Calculated properties

- Fe3Co4, film with its surfaces parallel to the (001) planes, about 10 Å thick ({100} on the underlying cubic axes): LDA magnetic moment 2.10 Bohr magnetons per atom
- rhombohedral YPt2Al in R-3m, No. 166, (11-20) slab, 6.5 Å film: PBEsol electronic density of states near the Fermi level (within about 0.2 eV) 0.494 states/eV per atom
- YAgS2 in P-421m: DD-r2SCANH calculated band-gap energy 2.39 eV
- monoclinic MnNi4 in C2/m, No. 12: vdW-DF2 magnetic moment 0.72 Bohr magnetons per atom [experiment: Ni0.8Mn0.2 (alloy): saturation moment per atom = 0.43 μB (96 K, at elevated temperature, not extrapolated to 0 K, magnetization)]
- monoclinic Ti4W in P21/m, No. 11, (010) slab, 4.6 Å film: rev-vdW-DF2 work function 4.41 eV
- tetragonal SrCaMnO4 in I4mm, No. 107, neutral antisite calcium on the manganese sublattice (Ca_Mn), 28-atom cell: PBEsol total spin magnetic moment of the cell 1 μ_B, maximum atom-resolved spin moment 2.283 μ_B
- monoclinic Ag2AuSn4 in C2/m, No. 12: r2SCAN unit-cell parameter a 7.782 angstrom, cell length b 4.472 angstrom, cell parameter along the c axis 10.06 angstrom, D_calc 8.711 g cm⁻³, ⟨dNN⟩ 2.837 angstrom, average bond length from Ag to its 8 closest atoms 2.924 angstrom
- trigonal Pt2AgS3 in P-3m1, No. 164: SOGGA Voigt–Reuss–Hill shear modulus 26.39 GPa, Hill-averaged Young's modulus 71.31 GPa, C11 146.0 GPa, C12 66.04 GPa, C13 58.47 GPa, C33 88.11 GPa
- Cd3ZnSTe3 in R3m, (11-20) surface, 11.0 Å film: r2SCAN+D3(BJ)-ATM+SOC (remark: doubtful: it includes the strain energy of another functional's geometry) surface energy 0.35 J/m²
- tetragonal SrCaSi in P4/nmm, No. 129: optPBE-vdW volume 31.3 Å³/atom [experiment: SrCaSi (Pnma): volume = 30.63 Å³/atom (diffraction)]
- orthorhombic SmRhO3 in Pnma, No. 62, (100) slab, 5.7 Å film: HSE06 electron affinity χ 3.61 eV
- tetragonal WRhPtNi in I-4m2, No. 119, (100) slab, 9.5 Å film: r2SCAN work function 5.08 eV
- tetragonal NaBGeO4 in I-4, No. 82, (100) slab, 9.6 Å film: vdW-DF-cx electron affinity χ 4.25 eV
- orthorhombic BaMgAg in Pnma, No. 62, (001) slab, 9.0 Å film: HSE06 (remark: doubtful) electronic density of states near the Fermi level (within about 0.2 eV) 0.625 states/eV per atom
- monoclinic Hf6CN5 in C2/m, No. 12, (100) slab, 20.3 Å film: LDA (remark: doubtful: it includes the strain energy of another functional's geometry) surface energy 1.76 J/m²
- MgMnVP2O8F2 in P-1, neutral P vacancy, 30-atom cell: HSE06 (remark: doubtful) calculated largest Eg near the Fermi energy 1.151 eV
- tetragonal BaPt2P2 in I4/mmm, No. 139: AM05 electronic density of states near the Fermi level (within about 0.4 eV) 0.446 states/eV per atom
- orthorhombic Hf6Fe5Co in Immm, No. 71: r2SCAN volume 15.4 Å³/atom
- monoclinic TaW5 in C2/m, No. 12, (100) slab, 19.0 Å film: r2SCAN surface energy 4.32 J/m²
- trigonal CsPbInCl6 in P312, No. 149: r2SCAN calculated largest Eg near the Fermi energy 3.894 eV, calculated energy of the lowest unoccupied state relative to the highest occupied state 3.894 eV
- tetragonal Ti2Rh in I4/mmm, No. 139: r2SCAN+D3(BJ)-ATM volume 15.1 Å³/atom
- hexagonal Mg3YSc3 in P63/m, No. 176, (0001) slab, 5.2 Å film: r2SCAN+D3(BJ)-ATM work function 3.61 eV
- Sc4Ir3 in R-3m, La substituting for Sc (7-fold site), 1 in 16: r2SCAN+SOC electronic density of states near the Fermi level (within about 0.4 eV) 0.464 states/eV per atom
- trigonal Al2InSi3C3N3 in P31m, No. 157: WC (remark: doubtful) direction-averaged hole mass mh (harmonic mean) 0.742 m0